First-principles data

TaO(PO4) (space group Cc) was studied in G₀W₀@r2SCAN, where its G0W0-corrected r2SCAN minimum direct band gap equals 6.13 eV and its energy of the minimum direct gap above E$_g$ in r²SCAN-based G₀W₀ equals 0.02 eV.
GeSbTe (space group R-3m) was studied in rev-vdW-DF2, where its magnetization M equals 0.00 μB per atom.
Within HSE06, Sb$_2$OF$_4$ (space group Cm) is found to have a theoretical lowest direct bandgap of 5.92 eV.
Nb$_3$Te$_2$ (space group I4/mmm) was studied in r2SCAN+rVV10, where its E$_{form}$ equals -0.42 eV per atom.
Na$_5$Al$_3$F$_{14}$ (space group P4/mnc) was studied in r²SCAN, where its volume per atom equals 11.4 A^3/atom. Measurements on it find a volume of 11.63 Å³/atom (diffraction).
LiThCu4 (space group F-43m) (wavelength: 633, thickness: 10) was studied in PBE, where its spectrally averaged (700–1350 nm) volume-normalised absorption of a small nanosphere in water equals 4.5 μm² per μm³ and its imaginary part of the interband dielectric function averaged over 800–2500 nm equals 48.5.
Within HSE06, PdRuAs$_2$S$_2$ (space group P2$_1$) is found to have a theoretical lowest direct bandgap of 1.30 eV.
Within r2SCAN+D4, Zn$_2$(SeO$_3$)Cl$_2$ (space group Pccn) (remark: without LO-TO splitting) is found to have a top zone-centre optical mode of 837 1/cm.
Ag$_2$I$_3$Br$_4$ (space group R-3m) was studied in vdW-DF3-opt2, where its magnetization M equals 0.00 μB per atom.
Within r2SCAN+rVV10, LaGeBi (space group Cmcm) is found to have a theoretical E$_g$ of 0.00 eV.
AuBr$_3$ (gold(III) bromide) (space group I4/mcm) was studied in r2SCAN+rVV10, where its E$_{form}$ equals -0.14 eV per atom. Experiment gives AuBr3 (P21/c) a formation enthalpy of -53.26 kJ/mol, or -0.138 eV/atom (298 K).
Within r2SCAN+rVV10, Na$_5$AgTe$_3$ (space group I-4m2) is found to have a volume per atom of 29.7 A^3/atom.
Ca2MnZnSb2F2 (space group R3m) was studied in r2SCAN, averaged at 300 K, where its ⟨m$_h$*⟩ equals 0.56 mₑ.
Within r2SCAN+rVV10, BaBiCl (space group I4/mmm) is found to have a magnetization M of 0.00 μB per atom.
Within G0W0 with spin-orbit coupling, Na4Li2PbO5 (space group I4mm) is found to have a theoretical E$_g$ of 3.49 eV.
Within PBEsol, Heusler Ru$_2$HfAl is found to have an ω$_{ln}$ of 18.2 meV, a clean-limit London penetration depth of 48 nm, a clean-limit coherence length of 904 nm and a λ × mean-squared phonon energy of 179 meV².